Sn2In3PtY3 [P-62m, hexagonal], (10-10)-oriented surface, t_film = 13.0 Å; r2SCAN+D3(BJ)-ATM; theoretical electronic band gap 0.00 eV
Bi2ZnSr6 [P-62m, hexagonal], (10-10)-oriented surface, t_film = 22.9 Å; PBEsol; theoretical electronic band gap 0.00 eV
ScInGa2O6 [Imm2]; HISS+SOC; theoretical electronic band gap 5.09 eV
Tl3ClBr2 [Immm, orthorhombic], (1 0 0)-oriented surface, t_film = 11.5 Å; HSE06; theoretical electronic band gap 2.86 eV
SbInSeTe2 [R3m], sheet, 2 layers; LDA (remark: doubtful: the gap is so narrow that the bands may be crossed or inverted); theoretical electronic band gap 0.09 eV
PtCo2 [I4/mmm, tetragonal], (1 1 0)-oriented surface, t_film = 9.3 Å; HSE06; theoretical electronic band gap 0.00 eV
Bi2Sb2Te3 [R-3m, rhombohedral], (11-20)-oriented surface, t_film = 4.4 Å; rSCAN; theoretical electronic band gap 0.00 eV
Zr2Se [P63/mmc]; BEEF-vdW; theoretical electronic band gap 0.00 eV
Fe7Si [I4/mmm, tetragonal], (1 0 0)-oriented surface, t_film = 5.9 Å; HISS; theoretical electronic band gap 0.00 eV
AlPt3Fe2 [Cmmm, orthorhombic], (0 1 0)-oriented surface, t_film = 5.8 Å; HISS; theoretical electronic band gap 0.00 eV
AlZn3V3 [P63/m, hexagonal], (0001)-oriented surface, t_film = 10.9 Å; PBEsol; theoretical electronic band gap 0.00 eV
Sr5Ca [P-62m]; HISS; theoretical electronic band gap 0.00 eV
Au4Fe [I4/mmm, tetragonal]; HISS; theoretical electronic band gap 0.00 eV
AlNb5 [Cmmm, orthorhombic], (0 1 0)-oriented surface, t_film = 13.6 Å; rev-vdW-DF2; theoretical electronic band gap 0.00 eV
Mo4Te5Se2S, two-dimensional (2D) nanosheet; GW (G0W0 from PBE); theoretical electronic band gap 1.89 eV
Ta11W [Cmmm], (010) surface, 20.8 Å film; r2SCAN+SOC; theoretical electronic band gap 0.00 eV
Sr2Zn3 [Cmce], (110) surface, 5.0 Å film; HSE06; theoretical electronic band gap 0.00 eV
Ru2LaB2, (010)-oriented film, approximately 9 Å thick, with Ce on the outermost La sites; r2SCAN; theoretical electronic band gap 0.00 eV
eta-Sn4Au [Ccce, orthorhombic], (0 1 0)-oriented surface, t_film = 17.6 Å; BLYP; theoretical electronic band gap 0.00 eV
HgZn2S2Se [R3m]; r2SCAN; theoretical electronic band gap 0.50 eV
La2Zr2O5Te2 [I4/mmm], (101) surface, 8.1 Å film; HISS; theoretical electronic band gap 1.90 eV
Pd8Te [I4/mmm, tetragonal]; HSE06; theoretical electronic band gap 0.00 eV
Ni2BaGe [P63/mmc, hexagonal], (10-10)-oriented surface, t_film = 3.6 Å; r2SCAN; theoretical electronic band gap 0.00 eV
PbHfO3 [R-3]; PBEsol; theoretical electronic band gap 2.93 eV [experimental value: PbHfO3 (perovskite, Pbam): band gap 3.4 eV (optical measurement)]